Computed values

1. GaAl3AsSb3 (P3m1), -1.2% uniaxial strain along [0001]: DFT (PBEsol) strain energy E$_s$ 1.361 meV/atom, uniaxial tensile stress (negative in compression) -1.283 GPa
2. Ba2CaSnSe3S (Pm): DFT (PBEsol) (remark: doubtful) directionally averaged hole effective mass (harmonic mean) 0.451 m_e
3. Sr$_4$GeSn (R$\bar{3}$m): mTASK directionally averaged hole effective mass (harmonic mean) 0.852 m_e
4. HfAu$_2$ (P6/mmm), in the unit cell of HfCu$_2$: DFT-LDA N(E) within ~0.2 eV of E$_F$ 0.439 states/eV per atom, mean magnitude of the group velocity on the Fermi surface 6.301 10⁵ m/s
5. full-Heusler MnCo$_2$Ge, under biaxial strain of -3% in the (001) plane: r2SCAN meta-GGA magnetic moment per atom 1.25 μB per atom [experimental value: unstrained MnCo2Ge (Fm-3m): saturation moment per atom = 1.245 μB (5 K, SQUID magnetometry)]
6. HfRuGa5 (P4/mmm): r2SCAN meta-GGA lattice parameter a 4.192 Å, c-axis lattice parameter 6.649 Å, crystal density 8.928 g/cm^3, average nearest-neighbor distance 2.604 Å
7. SrAlF6 (Fm-3m): DFT (PBEsol) (remark: without LO-TO splitting) highest-frequency Γ mode without LO–TO splitting 576 1/cm
8. TiS$_2$ (Pa$\bar{3}$): r²SCAN+rVV10 average volume per atom 17.8 Å^3/atom [experimental value: TiS2 (C2/m): volume = 39.12 Å³/atom (diffraction)]
9. Co$_3$PtN (Pm$\bar{3}$m): SevenNet-0 (machine-learned potential) average volume per atom 10.5 Å^3/atom
10. B3 BeTe: DFT-LDA average volume per atom 21.4 Å^3/atom
11. VFeO3 (R3): rVV10 magnetic moment per atom 0.20 μB per atom [experimental value: VFeO3 (phase not stated): saturation moment per atom = 0.03 μB (4.2 K, at 11 kG, weak net moment, vibrating coil magnetometer)]
12. CrVO4-type InPO$_4$: HSE06 hybrid DFT computed VBM–CBM gap 4.72 eV [experimental value: band gap = 4.5 eV (orthorhombic)]
13. Nb$_3$Mo$_2$ (I4/mmm): r²SCAN+D3(BJ) E$_f$ -0.12 eV per atom
14. KHg$_2$InSe$_4$ (I222): r²SCAN+D3(BJ)-ATM computed VBM–CBM gap 1.60 eV
15. MgAsSe$_3$ (R$\bar{3}$): r²SCAN+rVV10 m$_e$* 0.57 m_e
16. CuGe$_2$Sb$_3$ (Imm2): r2SCAN meta-GGA N(E) within ~0.2 eV of E$_F$ 0.130 states/eV per atom